GeWO₅ in Amm2 / PET-OMat-S (machine-learned potential) / V/N 13.0 Å³/atom
Ti18Fe5Sn4 in Pm / PBE / V/N 16.8 Å³/atom
HfN in F-43m, -2.4% biaxial strain in the (001) plane / PW91 / V/N 14.4 Å³/atom; vs experiment: unstrained HfN (Fm-3m): volume = 11.53 Å³/atom (diffraction)
InPbS in R3̄m, at 1 GPa / rev-vdW-DF2 / V/N 28.3 Å³/atom
ordered WGe₀.₅Si₀.₅O₄ in Cmm2 / optB86b-vdW / V/N 10.0 Å³/atom
ordered PbHf₀.₅Ti₀.₅O₃ in I4/m, +1.5% uniaxial strain along [100] / PBE / V/N 13.4 Å³/atom
beta′-AgZn in Pm3̄m / PBEsol / V/N 15.2 Å³/atom; vs experiment: volume = 15.72 Å³/atom (diffraction)
ordered VW₀.₅Mo₀.₅S₄ in P6̄m2 / rev-vdW-DF2 / V/N 17.5 Å³/atom
alpha-quartz silica / revTPSS / V/N 13.1 Å³/atom; vs experiment: volume = 12.56 Å³/atom (diffraction)
Sr₂NbSnO₆ in P4/mmm / WC / V/N 13.6 Å³/atom
Sr₂ZrVO₆ in P4/mmm / PBEsol / V/N 12.7 Å³/atom
NaCl-type lithium iodide / SCAN / V/N 27.3 Å³/atom; vs experiment: volume = 27.00 Å³/atom (diffraction)
Zn₅Sb in R32 / PBE / V/N 19.8 Å³/atom
InAl₂P₃ in Pmm2 / GFN1-xTB (tight binding) / V/N 23.0 Å³/atom
ordered Zr₀.₅Ti₀.₅Si in Pmn2₁, -1% biaxial strain in the (001) plane / PBE / V/N 16.1 Å³/atom
ordered Si₀.₅Ge₀.₅ in Imm2, -0.75% biaxial strain in the (100) plane / GFN1-xTB (tight binding) / V/N 22.9 Å³/atom
In5PAs4 in R3m / PBE / V/N 29.0 Å³/atom
Nb4MnC2S4 in P2/m, +3% uniaxial strain along [100] / PBEsol / V/N 14.1 Å³/atom
HfNiSi₂ in Pmma / PBE / V/N 15.2 Å³/atom
SrHf5 in P2/m / r2SCAN / V/N 25.2 Å³/atom
K2NaCl3 in P-3m1, +2.4% biaxial strain in the (0001) plane / SevenNet-l3i5 (machine-learned potential) / V/N 29.9 Å³/atom
Sc₅AlN₆ in C2/m / PBE / V/N 11.1 Å³/atom
In2Ga2AlP5 in Cm, -2% biaxial strain in the (010) plane / PBEsol / V/N 21.5 Å³/atom
wurtzite beryllium oxide in P6₃mc, -1% biaxial strain in the (0001) plane / Tersoff (force field) / V/N 7.3 Å³/atom; vs experiment: unstrained BeO (P63mc): volume = 6.90 Å³/atom (diffraction)